ReO3 in P6_322, hexagonal
functional: GGA-PBEsol
density: 8.620 g/cm³
mean distance to the nearest neighbour: 1.886 Å
lattice constant a: 4.844 Å
lattice constant c: 4.441 Å
shortest distance from Re to another atom: 1.886 Å
experiment: a = 4.85, c = 4.48 Å (powder X-ray diffraction); ReO3 (D0_9, Pm-3m): density 7.38 g/cm³

hexagonal FeTe in P6_3/mmc, hexagonal
functional: MS2
density of states within about 0.2 eV of the Fermi level: 0.878 states/eV per atom
spin polarisation near the Fermi level: -15.88 %
largest spin moment on one atom: 1.470 μB
experiment: FeTe (P4/nmm): ordered moment 2 μB (for Fe, approximate value, slight excess Fe, neutron diffraction)

SnSeTe in P-3m1, trigonal, on the lattice of MoSeTe
functional: DFT-LDA
density of states within about 0.2 eV of the Fermi level: 0.575 states/eV per atom

InAl2PAs2 in I-4m2, tetragonal
functional: PW91
computed smallest direct gap: 1.039 eV

Sr2ScTaO6 in Amm2, orthorhombic, +1.8% shear strain between [001] and [100]
functional: GGA-PBEsol
energy relative to the unstrained cell: 0.909 meV/atom
shear stress: 1.228 GPa

HfZr2TiO8 in I-42m, +3% uniaxial strain along [100]
functional: WC
computed band gap: 3.3 eV

Ti2RuAl in P4/mmm, tetragonal
functional: GGA-PBE
resistivity times mean free path, ρλ (in the basal plane): 9.664 10⁻¹⁶ Ω m²
resistivity times mean free path, ρλ (along c): 15.67 10⁻¹⁶ Ω m²

cubic Na2MoO4, -1% biaxial strain in the (001) plane
functional: r²SCAN
volume: 13 Å³/atom
experiment: unstrained Na2MoO4 (Fd-3m): volume 13.50 Å³/atom (298 K, diffraction)

MoSeS in P-3m1, +1.2% biaxial strain in the (0001) plane
functional: PBE+D3(BJ)
energy relative to the unstrained cell: 3.787 meV/atom
mean in-plane stress, positive in tension: 2.867 GPa

CaMgTe2Se8 in I-4
functional: MS2
remark: doubtful: it includes the strain energy of another functional's geometry
energy of formation: -0.3 eV/atom

Sc3In2Al3N8 in Cm, monoclinic, +2.25% biaxial strain in the (010) plane
functional: SCAN
computed smallest direct gap: 2.341 eV

zinc-blende SnC in F-43m
functional: RPBE
computed band gap: 0.6 eV

NiAs-type FeS, on the lattice of FeSe
functional: SCAN
net moment: 1.8 μB/atom

BaCaTi2O6 in P4/mmm, tetragonal
functional: SevenNet-l3i5 (machine-learned potential)
energy of formation: -3.1 eV/atom

Ca4PSbO in I4mm, tetragonal
functional: HSE06@PBE
computed smallest direct gap: 2.187 eV

Ti4In2NO in P-3m1, trigonal
functional: MACE-MPA-0 (machine-learned potential)
lowest optical phonon at the zone centre (negative if imaginary): 61.98 cm⁻¹

Cd3SSeTe in P3m1, trigonal
functional: revPBE+D3(BJ)
remark: doubtful: it includes the strain energy of another functional's geometry
energy of formation: -0.5 eV/atom

NaInW2O8 in P2, monoclinic
functional: DFT-LDA
volume: 12 Å³/atom
experiment: NaInW2O8 (P2/c): volume 12.27 Å³/atom (diffraction)

ZrTiSi4 in F222, at 2.5 GPa
functional: GGA-PBEsol
density of states within about 0.2 eV of the Fermi level: 0.358 states/eV per atom

pyrochlore Bi2Sn2O7 in Fd-3m, cubic, at 1.5 GPa
functional: GGA-PBEsol
lattice constant a: 10.60 Å
density: 8.564 g/cm³
mean distance to the nearest neighbour: 2.130 Å
shortest distance from O to its first shell of neighbours: 2.068 Å
longest distance from O to its first shell of neighbours: 2.295 Å
change in volume: -0.869 %

MgSiNSb in P3m1, trigonal
functional: GGA-PBEsol
bulk modulus: 62 GPa

GeC3O8 in C2
functional: GGA-PBEsol
mean electron mass: 0.87 m_e

ordered AlAs0.5P0.5 in P3m1, trigonal, P3m1 order with 33% unlike pairs
functional: r²SCAN
remark: doubtful: it includes the strain energy of another functional's geometry
energy relative to the P3m1 order with 17% unlike pairs: 0.033 meV/atom

ordered GaTe0.5Se0.5 in P6_3mc, hexagonal
functional: r²SCAN+D3(BJ)
energy of formation: -0.5 eV/atom

In7P in P-6m2, hexagonal
functional: PET-MAD-S 1.6 (machine-learned potential)
remark: doubtful: it relaxed to a cell whose proportions differ from the given one's by over 8%
energy of formation: 0.1 eV/atom

In3AlGa2P3As3 in P31m, trigonal, P31m order with 33% unlike pairs
functional: GGA-PBE
computed band gap: 0.0 eV

Y3LuO6 in R3, rhombohedral, +1.2% biaxial strain in the (0001) plane
functional: SevenNet-0 (machine-learned potential)
volume: 15 Å³/atom

wurtzite InSb in P6_3mc, hexagonal, +1.6% uniaxial strain along [1-100]
functional: GGA-PBE
volume: 36 Å³/atom
experiment: unstrained InSb (F-43m): volume 33.98 Å³/atom (diffraction)

BaSb2O6 in P-31m, trigonal, +2.4% biaxial strain in the (0001) plane
functional: CHGNet 0.3.0 (machine-learned potential)
remark: without LO-TO splitting
top optical phonon: 566 cm-1

VNbO4 in P-42_1m, tetragonal, -0.8% biaxial strain in the (110) plane
functional: CHGNet 0.3.0 (machine-learned potential)
volume: 11 Å³/atom

Sc2GaAlO6 in Cm, monoclinic, on the lattice of In2GaAlO6
functional: GGA-PBEsol
mean electron mass: 0.43 m_e

In4PAs2Sb in P3m1
functional: PET-MAD-S 1.6 (machine-learned potential)
remark: without LO-TO splitting
top optical phonon: 304 cm-1